NaCdInBr6 [P312, #149]
functional: r2SCAN+rVV10 shifted to the HSE06 gap
ordinary index no at 589 nm (E ⊥ c): 1.98
index of refraction for c-polarized light (589 nm): 1.96

C15H13BrN2O [P2_1, #4]
functional: r2SCAN+rVV10 shifted to the HSE06 gap
refractive index for 589 nm light polarised parallel to the b-axis: 1.74
refractive index n at 589 nm for polarisation normal to (100): 1.85
index of refraction for c-polarized light (589 nm): 1.96

FrAcPo2 [R-3m, #166]
functional: r2SCAN+rVV10 shifted to the HSE06 gap
ordinary index no at 589 nm (E ⊥ c): 2.93
index of refraction for c-polarized light (589 nm): 2.75

Na2BaMg(PO4)2 [P-3, #147]
functional: r2SCAN shifted to the HSE06 gap
ordinary index no at 589 nm (E ⊥ c): 1.64
index of refraction for c-polarized light (589 nm): 1.66

HgInF6 [P-1, #2]
functional: r2SCAN shifted to the HSE06 gap
refractive index at 589 nm for light polarized at 53° to b: 1.32
n (λ = 589 nm, E at 27° to a): 1.96
principal index of refraction at λ = 589 nm with vibration direction 22° from c: 2.60

MgFeBr4 [C2/m, #12]
functional: r2SCAN+U+rVV10 shifted to the HSE06 gap
refractive index at 589 nm nearly normal to the ab plane: 1.93
n (λ = 589 nm, E at 3° to a): 1.98
refractive index for 589 nm light polarised parallel to the b-axis: 2.00

Sn2OF2 [P21/m]
functional: r2SCAN+rVV10 shifted to the HSE06 gap
n (λ = 589 nm, E at 8° to a): 2.16
refractive index at 589 nm nearly normal to the ab plane: 2.30
refractive index for 589 nm light polarised parallel to the b-axis: 2.39

PbSbO2I [Cmcm, #63]
functional: r2SCAN shifted to the HSE06 gap
refractive index na at 589 nm: 2.62
refractive index for 589 nm light polarised parallel to the b-axis: 2.52
index of refraction for c-polarized light (589 nm): 2.68

Mg14ZnVO16 [Pmmm, #47]
functional: r2SCAN+U shifted to the HSE06 gap
refractive index na at 589 nm: 1.78
refractive index for 589 nm light polarised parallel to the b-axis: 1.76
index of refraction for c-polarized light (589 nm): 1.77

YHPo [P-6m2, #187]
functional: r2SCAN shifted to the HSE06 gap
ordinary index no at 589 nm (E ⊥ c): 3.64
index of refraction for c-polarized light (589 nm): 3.88

LiTlInF6 [P312]
functional: r2SCAN shifted to the HSE06 gap
ordinary index no at 589 nm (E ⊥ c): 1.14
index of refraction for c-polarized light (589 nm): 1.12

Cs2AgMnS4 [Fddd, #70]
functional: r2SCAN+rVV10 shifted to the HSE06 gap
refractive index na at 589 nm: 3.22
refractive index for 589 nm light polarised parallel to the b-axis: 2.32
index of refraction for c-polarized light (589 nm): 2.63

ErVO4 [I4_1/a, #88]
functional: r2SCAN shifted to the HSE06 gap
ordinary index no at 589 nm (E ⊥ c): 2.29
index of refraction for c-polarized light (589 nm): 2.15

CsTlMn2Cl6 [C2/c]
functional: r2SCAN+U+rVV10 shifted to the HSE06 gap
refractive index at 589 nm nearly normal to the ab plane: 1.78
refractive index for 589 nm light polarised parallel to the b-axis: 1.79
n (λ = 589 nm, E at 4° to a): 1.81

AgMg2InSe4 [I-42m, #121]
functional: r2SCAN+rVV10 shifted to the HSE06 gap
ordinary index no at 589 nm (E ⊥ c): 2.59
index of refraction for c-polarized light (589 nm): 2.54

Rb2MgBe2Se4 [C2/m, #12]
functional: r2SCAN shifted to the HSE06 gap
refractive index at 589 nm nearly normal to the ab plane: 2.20
refractive index for 589 nm light polarised parallel to the b-axis: 2.25
n (λ = 589 nm, E at 3° to a): 2.26

Na2AgAsS4 [I-4, #82]
functional: r2SCAN+rVV10 shifted to the HSE06 gap
ordinary index no at 589 nm (E ⊥ c): 2.50
index of refraction for c-polarized light (589 nm): 2.31

CaY2F8 [Fmm2, #42]
functional: r2SCAN shifted to the HSE06 gap
refractive index na at 589 nm: 1.48
refractive index for 589 nm light polarised parallel to the b-axis: 1.49
index of refraction for c-polarized light (589 nm): 1.48

C16H13N3O2 [P-1, #2]
functional: r2SCAN+rVV10 shifted to the HSE06 gap
n (λ = 589 nm, E at 41° to a): 1.63
refractive index at 589 nm for light polarized at 47° to b: 1.97
principal index of refraction at λ = 589 nm with vibration direction 19° from c: 2.11

Rb2C6O4Br2·2H2O [P2_1/c, #14]
functional: r2SCAN+rVV10 shifted to the HSE06 gap
n (λ = 589 nm, E at 25° to a): 1.73
refractive index for 589 nm light polarised parallel to the b-axis: 1.89
principal index of refraction at λ = 589 nm with vibration direction 15° from c: 2.32

Rb2BO2(OH) [Pnma, #62]
functional: r2SCAN shifted to the HSE06 gap
refractive index na at 589 nm: 1.57
refractive index for 589 nm light polarised parallel to the b-axis: 1.53
index of refraction for c-polarized light (589 nm): 1.58

GaSnMoO6 [P4_2nm, #102]
functional: r2SCAN+U shifted to the HSE06 gap
ordinary index no at 589 nm (E ⊥ c): 2.40
index of refraction for c-polarized light (589 nm): 2.53

Ba(ClO4)2 [Fddd, #70]
functional: r2SCAN shifted to the HSE06 gap
refractive index na at 589 nm: 1.66
refractive index for 589 nm light polarised parallel to the b-axis: 1.67
index of refraction for c-polarized light (589 nm): 1.65

RbCoCl3 [P6_3/mmc, #194]
functional: r2SCAN+U+rVV10 shifted to the HSE06 gap
ordinary index no at 589 nm (E ⊥ c): 1.75
index of refraction for c-polarized light (589 nm): 1.78
observed: refractive index 1.668 (at 589 nm, in the basal plane, grain immersion in white light), refractive index 1.74 (at 589 nm, along c, grain immersion in white light)

Cs3AcAs2O6 [P-3m1, #164]
functional: r2SCAN shifted to the HSE06 gap
ordinary index no at 589 nm (E ⊥ c): 1.87
index of refraction for c-polarized light (589 nm): 1.80

SrNiUSe3 [Cmcm, #63]
functional: r2SCAN shifted to the HSE06 gap
refractive index na at 589 nm: 3.15
refractive index for 589 nm light polarised parallel to the b-axis: 3.01
index of refraction for c-polarized light (589 nm): 2.76

K6NiSi2O8 [P-1, #2]
functional: r2SCAN+U shifted to the HSE06 gap
refractive index at 589 nm for light polarized at 38° to b: 1.58
n (λ = 589 nm, E at 37° to a): 1.58
principal index of refraction at λ = 589 nm with vibration direction 45° from c: 1.65

Ba3Cu2O5 [Immm, #71]
functional: r2SCAN shifted to the HSE06 gap
refractive index na at 589 nm: 2.01
refractive index for 589 nm light polarised parallel to the b-axis: 3.50
index of refraction for c-polarized light (589 nm): 2.44

Rb2K2BeP2 [R-3m, #166]
functional: r2SCAN+rVV10 shifted to the HSE06 gap
ordinary index no at 589 nm (E ⊥ c): 2.24
index of refraction for c-polarized light (589 nm): 2.71

Rb2PbNpS4 [P2/m, #10]
functional: r2SCAN+rVV10 shifted to the HSE06 gap
RI (λ = 589 nm, ⊥ ab plane): 2.33
refractive index for 589 nm light polarised parallel to the b-axis: 2.65
refractive index na at 589 nm: 2.70

RbTl3Ce2S6 [C2/m, #12]
functional: r2SCAN+rVV10 shifted to the HSE06 gap
n (λ = 589 nm, E at 23° to a): 2.98
refractive index for 589 nm light polarised parallel to the b-axis: 2.83
principal index of refraction at λ = 589 nm with vibration direction 35° from c: 2.86

K2HgUI6 [R3, #146]
functional: r2SCAN+U shifted to the HSE06 gap
ordinary index no at 589 nm (E ⊥ c): 2.08
index of refraction for c-polarized light (589 nm): 2.10